Calculated properties

lead hafnate [R3m] (under biaxial strain of +1% in the (0001) plane) was studied in DFT-PBE, where its strain-induced change in total energy equals 2.283 meV per atom and its mean in-plane stress σ_∥ (positive = tensile) equals 2.694 GPa.
Within DFT-PBEsol, MnRuP2 [P21/m] (under biaxial strain of -3% in the (100) plane) is found to have a near-Fermi-level density of states (DOS, window half-width ≈ 0.2 eV) of 0.402 states/eV per atom, a strain-induced change in total energy of 29.98 meV per atom and a mean in-plane stress σ_∥ (positive = tensile) of -13.73 GPa.
Within PET-OMat-S (machine-learned potential), NbTaN2 [P-3m1] (cell parameters taken from HfTaN2) (remark: without LO-TO splitting) is found to have a highest Γ-point phonon frequency of 464 cm^-1.
Within DFT-PBEsol, fcc calcium (pressure: 4 GPa) is found to have a near-Fermi-level density of states (DOS, window half-width ≈ 0.2 eV) of 1.077 states/eV per atom, a mean Fermi speed of 2.912 10⁵ m/s, a direction-averaged Drude plasma frequency of 2.254 eV and a ⟨ρλ⟩ (orientational average) of 23.95 10⁻¹⁶ Ω m².
Within PW91, SrCaTa2O6 [P4/mmm] is found to have a calculated VBM–CBM gap of 0.00 eV.
AgScTa2O7 [P4/mmm] was studied in DFT-r2SCAN, where its calculated direct gap E_g,dir equals 2.012 eV.
Within DFT (LDA), thiospinel CoNi2S4 [Fd-3m] (+1% biaxial strain in the (100) plane) is found to have a near-Fermi-level density of states (DOS, window half-width ≈ 0.4 eV) of 0.581 states/eV per atom, a strain-induced change in total energy of 2.089 meV per atom and a mean in-plane stress σ_∥ (positive = tensile) of 2.284 GPa.
Within PBE0@PBE, Si2GeO6 [C222] is found to have a calculated VBM–CBM gap of 7.43 eV.
GaAl4As5 [R3m] was studied in DFT-PBEsol (remark: doubtful), where its relative permittivity ε_r (electronic contribution, averaged over directions) equals 10.24 and its n_∞ (orientational average) equals 3.200.
BaAu2PbO4 [C2/m] (under biaxial strain of +0.75% in the (001) plane) was studied in DFT-PBE, where its near-Fermi-level density of states (DOS, window half-width ≈ 0.2 eV) equals 0.209 states/eV per atom, its strain-induced change in total energy equals 0.734 meV per atom and its mean in-plane stress σ_∥ (positive = tensile) equals 0.698 GPa.
Within PET-MAD-S 1.6 (machine-learned potential), yttrium monosulfide [Fm-3m] (cell parameters taken from YSe) (remark: without LO-TO splitting) is found to have a highest Γ-point phonon frequency of 227 cm^-1.
Ir2CoNi5Si8 [Pm] was studied in DFT-PBE, where its shortest Si–neighbor distance in the first coordination shell equals 2.262 Å and its distance from Si to its farthest first-shell neighbor equals 2.712 Å.
Within DFT-PBE, Cu2AlGaO4 [P-3m1] is found to have a static dielectric constant κ of 10.1.
Within PET-OMat-S (machine-learned potential), TiTa2NbO8 [Pmmm] (remark: without LO-TO splitting) is found to have a highest Γ-point phonon frequency of 725 cm^-1.
Within GW (G₀W₀@PBE), WMoTe4 [P-6m2] is found to have a calculated VBM–CBM gap of 1.09 eV.
Within DFT-HSE06, Cd3MgZn2O6 [P31m] is found to have a calculated direct gap E_g,dir of 1.787 eV.
Within DFT-r2SCAN, Ta3Nb3C2S4 [P-3m1] is found to have a near-Fermi-level density of states (DOS, window half-width ≈ 0.4 eV) of 0.651 states/eV per atom.
PbZrO3 [P4mm] (+2% biaxial strain in the (001) plane) was studied in DFT-PBEsol, where its unit-cell edge length a equals 4.200 Å, its unit cell dimension c equals 4.180 Å, its density equals 7.802 g/cm³, its avg. NN distance r_NN equals 2.152 Å, its shortest Zr–neighbor distance in the first coordination shell equals 1.981 Å and its distance from Zr to its farthest first-shell neighbor equals 2.199 Å. When unstrained PbZrO3 (Pbam) is measured, the density is 8.3 g/cm³.
Fe6PtNi [P4/mmm] (-1.5% [100] uniaxial strain) was studied in DFT-PBEsol, where its calculated VBM–CBM gap equals 0.00 eV.
CsNa2CuSe2 [P4mm] was studied in DFT-PBEsol, where its softest optical mode frequency at q = 0 (negative if unstable) equals -52.33 cm^-1.
SrAsFeMnO6 [R3] was studied in PBE+U, where its maximum site-projected spin moment equals 4.176 μ_B.
Within LAK, TiTaSi4 [F222] (+1.5% uniaxial strain along [100]) is found to have a near-Fermi-level density of states (DOS, window half-width ≈ 0.2 eV) of 0.234 states/eV per atom.
Al3PAs2 [P3m1] (under biaxial strain of +1% in the (0001) plane) was studied in WC, where its volume equals 22.4 A^3/atom.
Ta2O5 [Cmmm] (-1.5% biaxial strain in the (001) plane) was studied in HSE06@PBE, where its calculated direct gap E_g,dir equals 4.489 eV. As measured, unstrained Ta2O5 (Amm2) has a band gap of 4.0 eV (powder, diffuse reflectance).
Within RPBE, W3MoC4 [Amm2] (+2.25% [100] uniaxial strain) is found to have a near-Fermi-level density of states (DOS, window half-width ≈ 0.2 eV) of 0.174 states/eV per atom, a strain-induced change in total energy of 9.247 meV per atom and a uniaxial tensile stress (negative in compression) of 12.33 GPa.
In2GaP3 [Imm2] (-0.8% uniaxial strain along [010]) was studied in DFT-PBEsol, where its volume equals 23.4 A^3/atom.
Within DFT-PBE, Na2BaMgP2O8 [P-3] is found to have a volume of 12.5 A^3/atom. When it is measured, the volume is 12.17 Å³/atom (diffraction).
Pd2HgCoO4 [C2/m] was studied in DFT (LDA), where its calculated VBM–CBM gap equals 0.00 eV.
Within WC, WAl [Cmmm] is found to have a volume of 15.2 A^3/atom.
CuAl2B6 [C2/m] was studied in DFT-PBEsol, where its heat of formation equals 0.03 eV per atom.
Within PBE+D3(BJ), HfZrSe4 [P-3m1] is found to have a volume of 24.3 A^3/atom.
Within PW91, SrIr2 [Fd-3m] (-1% biaxial strain in the (001) plane) is found to have a near-Fermi-level density of states (DOS, window half-width ≈ 0.2 eV) of 1.090 states/eV per atom, a strain-induced change in total energy of 2.065 meV per atom and a mean in-plane stress σ_∥ (positive = tensile) of -1.806 GPa.